formula & symmetry & case & functional & remark & result & experiment \\
\hline
NaAu$_{2}$ & I4$_{1}$/amd & neutral antisite Au on the Na sublattice (AuNa), 24-atom supercell at -0.5% (001) epitaxial strain & DFT-PBE & - & DOS within ~0.4 eV of E$_{F}$ 0.264 states/eV per atom & - \\
Ag$_{3}$As & P6$_{3}$/mmc & - & PET-OMat-S (machine-learned potential) & - & ΔE$_{f}$ 0.07 eV atom⁻¹ & - \\
Ge3Si & P3m1 & (11-20) surface, 6.0 Å film, hydrogen-capped & revPBE & - & electron affinity (EA) 2.87 eV & - \\
NiRuSi$_{4}$ & P4/mmm & - & PET-OMat-S (machine-learned potential) & - & cell volume per atom 14.3 Å³ per atom & - \\
Sb$_{2}$Se$_{3}$ & Pnma & isolated sheet, 2 layers thick & HSE06@PBE & - & electron affinity (EA) 4.03 eV & Sb2Se3 (Pnma): electron affinity 4.15 eV \\
PdTa$_{2}$S$_{3}$Se$_{3}$ & Cm & - & DFT (r2SCAN) & - & DOS within ~0.2 eV of E$_{F}$ 0.132 states/eV per atom & - \\
Zr$_{2}$CS MAX phase(11$\bar{2}$0) & - & 3.4 Å thick layer & DFT-PBE & - & calculated E$_{g}$ 0.00 eV & bulk Zr2CS (211 MAX phase, hexagonal, P63/mmc): band gap 0 eV (metallic, no gap) \\
ordered Sn$_{0.5}$Ge$_{0.5}$SSe & Cm & isolated sheet, 1 monolayer & DFT (LDA) & - & calculated minimum direct band gap 0.287 eV & - \\
CaMg2 & P63/mmc & neutral Mg vacancy (6-fold site), 36-atom cell, Mg-rich & r2SCAN+D4 & doubtful: it includes the strain energy of another functional's geometry & formation energy E$_{f}$ 1.15 eV & - \\
GeSiO4 & P-421m & (100) surface, 6.5 Å film & DFT-PBEsol & - & electron affinity (EA) 5.48 eV & - \\
SnSSe & I4$_{1}$md & - & PET-OMat-S (machine-learned potential) & - & cell volume per atom 26.0 Å³ per atom & - \\
ScVGe$_{2}$Si$_{2}$(010) & Amm2 & 5.4 Å thick layer & DFT-PBEsol & - & DOS within ~0.2 eV of E$_{F}$ 0.791 states/eV per atom & - \\